We ran r2SCAN meta-GGA on CuGePSe [R3m] and found that its V/N is 20.4 Å^3/atom. When magnesium orthotellurate [R-3] is calculated with r²SCANh, the V/N is 10.9 Å^3/atom. We ran HSE06 hybrid DFT on Zn4Se3S [R3m] and found that its V/N is 22.3 Å^3/atom. We ran r2SCAN meta-GGA on LiGe3SbTe5 [Cm] and found that its V/N is 28.2 Å^3/atom. When Pt3Sc2Ti [Immm] is calculated with r2SCAN meta-GGA, the V/N is 17.6 Å^3/atom. We ran r²SCAN+rVV10 on AuIn3Zr4 [P4/mmm] and found that its V/N is 21.1 Å^3/atom. We ran HSE06 hybrid DFT on cesium ozonide [P2_1/c] and found that its V/N is 21.8 Å^3/atom. We ran HSE06 hybrid DFT on BeGaAlTe4 [I-4] and found that its V/N is 28.9 Å^3/atom. We ran r2SCAN meta-GGA on Ba2CeO6Pt [Fm-3m] and found that its V/N is 15.0 Å^3/atom. Measurements on it find a volume of 14.86 Å³/atom (diffraction). We ran r2SCAN meta-GGA on Au3O6Pb [C2/m] and found that its V/N is 14.8 Å^3/atom. We ran r²SCAN+U on CoMgO12P3Ti [R3c] and found that its V/N is 11.9 Å^3/atom. We ran r2SCAN meta-GGA on Ba2Y2Zn8O13 [P1] and found that its V/N is 14.2 Å^3/atom. We ran r2SCAN meta-GGA on CuPt7 [Fm-3m] and found that its V/N is 14.9 Å^3/atom. In the lab, it shows a volume of 14.77 Å³/atom (diffraction). We ran r2SCAN meta-GGA on AuLaO3 [Pbcm] and found that its V/N is 15.1 Å^3/atom. When AuLaO3 (Pbcm) is measured, the volume is 15.02 Å³/atom (diffraction). When zinc sulfide [R3m] is calculated with B3LYP, the V/N is 20.8 Å^3/atom. In experiments on it, the volume is 19.85 Å³/atom (15-layer polytype, diffraction). When In2Mg3Se6 [P-3m1] is calculated with r2SCAN meta-GGA, the V/N is 25.2 Å^3/atom.